Computed values

r²SCAN gives MoCl₃ (space group Pmmn, no. 59) an E_form of -1.21 eV per atom. Experimentally, MoCl3 (phase not stated) has a formation enthalpy of -94 kcal/mol.

PBE predicts that La₃Zn₁₁ (space group Immm, no. 71) has a magnetic moment per atom of 0.00 μB per atom.

r²SCAN gives LiAlF4 (space group I-4m2) a magnetic moment per atom of 0.00 μB per atom.

HSE06+D3 predicts that SrMg₂Br₆ (space group P3̄1m, no. 162) has a magnetic moment per atom of 0.00 μB per atom.

r2SCAN+rVV10 gives 2H-TaS₂ (remark: the magnetic order is undecided) a magnitude of the spin polarisation of the Fermi-level density of states of 52 %.

r²SCAN gives OsTeBr (space group P3̄m1, no. 164) a mass density of 8.37 g/cm^3, a decomposition energy (negative if stable) of 354 meV/atom and a crystal binding energy relative to isolated atoms of 3.78 eV per atom.

r2SCAN+rVV10 predicts that Zn₂P₂Se₆ (space group R3̄, no. 148) has a volume per atom of 22.8 Å³/atom.

r²SCAN predicts that UB (space group Cmcm, no. 63) has an E_form of -0.24 eV per atom.

r²SCAN predicts that Ba₂Co₂Al₂F₃ (space group P4/nmm, no. 129) (no spin) has an E_form of -2.11 eV per atom.

r²SCAN predicts that Ca₃Zn₂Si₄ (space group P6̄2m, no. 189) has a G of 50 GPa and a Young's modulus (Y) of 119 GPa.

r2SCAN+rVV10 gives PbPtS3 (space group Pnma) an E_form of -0.51 eV per atom.

r²SCAN predicts that CuAlS₂ (space group P4̄m2, no. 115) has an E_form of -0.96 eV per atom.

r²SCAN predicts that Mn₄Co₄N (space group I4/mmm, no. 139) has a min(E_non-FM) − EFM of 65.9 meV per magnetic atom.

PBE gives CaTaO₂N (space group Pmc2₁, no. 26) a magnetic moment per atom of 0.00 μB per atom.

r2SCAN+U+rVV10 gives TlMnF₄ (space group C2/c, no. 15) (remark: the magnetic order is undecided) a maximum on-site magnetic moment of 3.29 μ_B, a magnetic polarization J of 0.53 T and a min(E_non-FM) − EFM of 0.0 meV per magnetic atom. Measurements on TlMnF4 (phase not stated) find an ordered moment of 3.13 μB (for Mn, 1.34 K, neutron powder diffraction).

r²SCAN gives HfIrSi (space group P-62m) a magnetic moment per atom of 0.00 μB per atom.

a Pourbaix diagram (r2SCAN, with tabulated energies of ions and oxides) gives Tl₂Hg₆Te₇ (space group P4̄2₁m, no. 113) a max. dissolved or volatilized atom fraction (O and H not counted, pH 7, E = −0.7 to 0.7 V) of 60 %, a volume ratio of oxygen-containing solid products to the parent phase at its least stable potential between −0.7 and 0.7 V at pH 7 of 0.0 and a maximum Pourbaix decomposition energy at pH 7 from −0.7 to 0.7 V of 0.38 eV per atom.

PBE gives MgBe₄BN₂ (space group R3̄m, no. 166) a G of 116 GPa and a Young's modulus (Y) of 282 GPa.

r²SCAN predicts that ScNbGe (space group P4/nmm, no. 129) has a mass density of 6.13 g/cm^3 and an electronic DOS g(EF) of 0.46 per eV per atom.

r²SCAN predicts that TmInF₆ (space group P6̄, no. 174) has a mass density of 6.78 g/cm^3 and a decomposition energy (negative if stable) of 37 meV/atom.

r2SCAN+rVV10 gives Tl₃BaInTe₃ (space group Fmm2, no. 42) an E_form of -0.74 eV per atom.

r2SCAN+rVV10 with independent particles and HSE06's gap, at long wavelengths gives LiAlS2 (space group I-42d) (gap: HSE06, wavelength: 589, thickness: 500) a n(0) (IPA) of 2.04 and a long-wavelength birefringence in the independent-particle approximation of 0.008.

HSE06 gives AgBe₂(BO₃)F₂ (space group R32, no. 155) a computed min. direct gap of 4.74 eV.

r²SCAN gives Pt₂ZnGa₃ (space group P4̄m2, no. 115) a G of 19.9 GPa and a Young's modulus (Y) of 56.9 GPa.